At the r²SCAN level, InMoZr2 (space group No. 123) shows a bulk modulus B0 of 123 GPa.

At the PBEsol level, Ga2CoFe5 (space group No. 55) shows a largest site-resolved magnetic moment of 2.40 Bohr magnetons, a μ0M of 1.64 T, an abs((N_↑ − N_↓)/(N_↑ + N_↓)) at EF of 68 % and a ferromagnetic stabilization energy relative to the lowest competing magnetic order of 106 meV per magnetic atom.

According to r2SCAN, harmonic, elpasolite InKCs2F6 has a frequency of the lowest-lying optic mode at the Brillouin-zone centre (r²SCAN, imaginary taken as negative) of 31 cm⁻¹, a frequency of the top phonon branch at Γ at the r2SCAN level, ignoring LO-TO splitting of 502 cm⁻¹, a r2SCAN frequency of the softest cell-doubling mode (imaginary shown as negative) of 40 cm⁻¹, a largest-magnitude imaginary frequency in the r2SCAN phonon spectrum (shown as negative, 0 if none) of 0 cm⁻¹, a highest r2SCAN phonon frequency of 502 cm⁻¹ and a phonon DOS centroid (r2SCAN) of 181 cm⁻¹.

According to r²SCAN, Cr23C6-type Co23B6 has a formation enthalpy of -0.09 eV/atom.

At the HSE06 level, PaMn3O6 (space group No. 1) shows a calculated min. direct gap of 3.53 eV, a ρ of 6.61 g/cm3 and an energy above the convex hull of competing phases of 89 meV atom⁻¹.

According to r²SCAN, V3Ti2C4 (space group No. 12) has a modulus of rigidity of 168 GPa and a Young's modulus E of 406 GPa.

At the r²SCAN level, Ni12Pt3Al (space group P4/mmm) shows a largest site-resolved magnetic moment of 0.92 Bohr magnetons, a μ0M of 0.57 T, an abs((N_↑ − N_↓)/(N_↑ + N_↓)) at EF of 68 % and a ferromagnetic stabilization energy relative to the lowest competing magnetic order of 6.8 meV per magnetic atom.

At the r²SCAN level, a ThBaN2(10-11) slab (space group No. 194) shows a specific surface energy of 0.91 J m⁻².

At the r²SCAN level, the (101) surface of chalcopyrite MgSnAs2 (space group I-42d) shows a specific surface energy of 0.73 J m⁻².

According to HSE06+D3, InLiTe2 (space group No. 122) has a mean atomic volume of 30.8 A^3/atom.

At the HSE06 level, Ag3PS4 (space group No. 121) shows a calculated min. direct gap of 2.49 eV, a bandgap calculated with spin–orbit coupling (SOC) of 2.13 eV, a ρ of 4.54 g/cm3 and an energy above the convex hull of competing phases of 13 meV atom⁻¹. Experiment gives Ag3PS4 (Pmn21) a band gap of 2.43 eV (powder, diffuse reflectance).

According to r²SCAN, Mn5Ge3 (space group P63/mcm) has a largest site-resolved magnetic moment of 3.47 Bohr magnetons, a μ0M of 1.60 T, an abs((N_↑ − N_↓)/(N_↑ + N_↓)) at EF of 10 % and a ferromagnetic stabilization energy relative to the lowest competing magnetic order of 13 meV per magnetic atom. When it is measured, the ordered moment is 2.6 μB (hexagonal D8_8 Mn5Si3-type, for Mn, magnetometry) and the saturation magnetisation is 1.343 T (bulk material).